Computed values

| crystal | space group | case | method | result | experimental value |
|---|---|---|---|---|---|
| FeAl₅ | I4/mcm | - | r2SCAN meta-GGA | a 6.238 Å; cell length c 9.523 Å | - |
| Pt5Al | C2/m | - | r2SCAN meta-GGA | a 11.89 Å; b lattice parameter 2.818 Å; cell length c 5.552 Å; density ρ 18.51 g/cm3; average nearest-neighbor distance 2.671 Å; conventional-cell β 104.8 ° | - |
| Na₃LuAs₂ | C2/m | - | DFT (PBEsol) | a 7.919 Å; b lattice parameter 4.576 Å; cell length c 7.112 Å; density ρ 5.074 g/cm3; average nearest-neighbor distance 2.836 Å; mean separation ⟨d⟩ between lutetium and its 6 closest neighbors 3.020 Å | - |
| UIr₂ | Fd-3m | La replacing U (LaU), substitution level 1/8 | DFT (PBEsol) | a 7.459 Å; average distance from the dopant site to its 16 nearest neighbors 3.179 Å; ΔV_atom/V_atom 1.166 % | - |
| In₂AlAs₃ | C222₁ | Si replacing As (SiAs) (next to 2 Al and 2 In), substitution level 1/12 | r2SCAN meta-GGA | a 5.938 Å; b lattice parameter 17.91 Å; cell length c 5.965 Å; average distance from the dopant site to its 4 nearest neighbors 2.518 Å; ΔV_atom/V_atom 0.070 % | - |
| Zr₂N₂S | P-3m1 | - | r2SCAN meta-GGA | a 3.618 Å; cell length c 6.439 Å; density ρ 5.518 g/cm3; average nearest-neighbor distance 2.275 Å; mean separation ⟨d⟩ between sulfur and its 18 closest neighbors 3.198 Å | a = 3.605, c = 6.421 Å (powder, diffraction) |
| chalcopyrite CdSiAs2 | I-42d | Mn substituting for Cd, 1 in 8 | r2SCAN meta-GGA | a 5.906 Å; cell length c 10.90 Å; average distance from the dopant site to its 4 nearest neighbors 2.564 Å; ΔV_atom/V_atom -0.740 % | - |
| Mg14SiSb | P-6m2 | Li substituting for Mg (next to 10 Mg and 2 Sb), 7.14% Li | r2SCAN meta-GGA | a 6.205 Å; cell length c 10.25 Å; average distance from the dopant site to its 12 nearest neighbors 3.135 Å; ΔV_atom/V_atom -1.073 % | - |
| Zr₃Ti₃GeSi₂ | P31m | Hf replacing Ti (HfTi), substitution level 1/9 | r2SCAN meta-GGA | a 7.103 Å; cell length c 3.702 Å; average distance from the dopant site to its 12 nearest neighbors 2.978 Å; ΔV_atom/V_atom 1.098 % | - |
| ScTeI | P3m1 | - | r2SCAN+D3(BJ) | a 4.108 Å; cell length c 6.832 Å; density ρ 4.981 g/cm3; average nearest-neighbor distance 2.895 Å; average interlayer spacing 6.832 Å | - |
| La₂ZnO₂ | I4/mmm | S replacing O (SO), substitution level 1/10 | r2SCAN meta-GGA | a 4.216 Å; cell length c 12.87 Å; average distance from the dopant site to its 4 nearest neighbors 2.684 Å; ΔV_atom/V_atom 4.055 % | - |
| NbTi₂Sn₂S₁₀ | C2/m | - | r2SCAN+D3(BJ) | a 13.12 Å; b lattice parameter 3.501 Å; cell length c 13.79 Å; density ρ 3.920 g/cm3; average nearest-neighbor distance 2.442 Å; conventional-cell β 93.49 ° | - |